* C5 Hf8 (space group R3̄m), biaxially strained by +2% in the (0001) plane, cell otherwise fixed: revTPSS DOS within ~0.4 eV of E_F 0.405 states/eV per atom
* tetragonal CaTiO₃, (001) biaxial strain, ε = +1.2%: r²SCAN volume 11.4 Å³ per atom; vs experiment: unstrained CaTiO3 (I4/mcm): volume = 11.76 Å³/atom (298 K, diffraction)
* Al1 B3 N2 P2 (space group Pmm2): PBEsol directionally averaged hole effective mass (harmonic mean) 0.358 m0
* ZrTaSi2 (space group Pmmm): r²SCAN DOS within ~0.2 eV of E_F 0.486 states/eV per atom, Fermi-surface average of v_F 6.110 10⁵ m/s
* Ca1 O6 Sr1 Ti2 (space group Cmcm): PBEsol (remark: doubtful: differences from other cells or methods may come from unequal k-meshes, smearings or other settings) average electron effective mass 0.67 m0
* Pd5Ga3 (space group Pbam): PBE volume 15.0 Å³ per atom; vs experiment: volume = 14.35 Å³/atom (diffraction)
* C1 O2 (space group P6₂22): PBEsol (remark: without LO-TO splitting) highest-frequency Γ mode without LO–TO splitting 1241 cm^-1; vs experiment: C1 O2 (alpha-C1 O2 (cubic), Pa-3): highest zone-centre phonon = 2344 cm⁻¹ (film, 65 K, infrared transmission spectroscopy)
* Hf2 Mn4 V1 W1 (space group R3̄m): LDA DOS within ~0.2 eV of E_F 0.652 states/eV per atom, maximum local spin moment 0.000 μB
* O6 V2 Zn1 (space group C2), biaxially strained by +2.4% in the (001) plane, cell otherwise fixed: PBE (remark: doubtful: this method may have relaxed the cell to another structure than the given one) directionally averaged hole effective mass (harmonic mean) 2.333 m0, energy relative to the unstrained structure 7.077 meV per atom, ⟨σ_∥⟩ (tension positive) 3.431 GPa
* Pt2GeSi (space group Pmc21): PBE DOS within ~0.4 eV of E_F 0.249 states/eV per atom
* TlI-type SnS: HSE06 calculated minimum direct band gap 1.147 eV; vs experiment: SnS (orthorhombic, Pnma): smallest direct gap = 1.3 eV (bulk)
* Ca4BiSbO (space group I4mm): PBE directionally averaged hole effective mass (harmonic mean) 0.222 m0
* double perovskite Sr₂MgWO₆ (space group I4/m), (001) biaxial strain, ε = +1%: PBE energy relative to the unstrained structure 1.713 meV per atom, ⟨σ_∥⟩ (tension positive) 2.105 GPa
* Cr3 Ga1 Na2 O8 (space group C2/c): PBE+U a 10.52 Å, lattice parameter b 6.120 Å, unit-cell parameter c 10.70 Å, lattice angle β of the conventional cell 109.9 deg
* Al1 V2 (space group P4₂/mnm): PBE volume 14.0 Å³ per atom
* CdI2-type SnSe₂: GW (G₀W₀@PBE) calculated band gap 0.88 eV; vs experiment: band gap = 1.0 eV (CdI2 type (C6), indirect)